vdW-DF2 gives WMo₂TiSe₈ (#156) a calculated VBM–CBM gap of 0.00 eV.
PET-MAD-S 1.6+D3(BJ) (machine-learned potential) predicts that IFCl₂ (#2) has a heat of formation of -0.76 eV per atom.
GGA-PBEsol gives Ti₂WPt₃ (#156) a spin polarization P close to the Fermi level of 0.15 % and a highest spin moment of any atom of 0.214 μB.
r²SCAN gives ScRh₄Al₃ (#166) (lattice parameters set to ScRh₄Ga₃ values) a DOS near EF (about ±0.2 eV) of 0.249 states/eV per atom, a modulus of rigidity (Hill average) of 96.33 GPa, a polycrystalline Young's modulus (Hill) of 246.3 GPa, a C11 of 311.6 GPa, a C12 of 119.0 GPa and a C13 of 121.0 GPa.
PET-OMAD-S (machine-learned potential) predicts that Na3Ag3As2 (R-3m) (+3.6% uniaxial strain along [1-100], other dimensions held) has a strain energy Es of 4.910 meV/atom and a stress along the uniaxial loading direction (positive for tension) of 1.807 GPa.
r²SCAN gives ordered SnS₀.₇₅Te₀.₂₅ (#38) a heat of formation of -0.34 eV per atom.
HSE gives SrPb₃ (#221) a calculated VBM–CBM gap of 0.00 eV. Experimentally, it has a band gap of 0 eV (a metal, no gap).
HSE gives Ga3AsSb2 (Cm) (remark: doubtful: it includes the strain energy of another functional's geometry) a heat of formation of 0.03 eV per atom.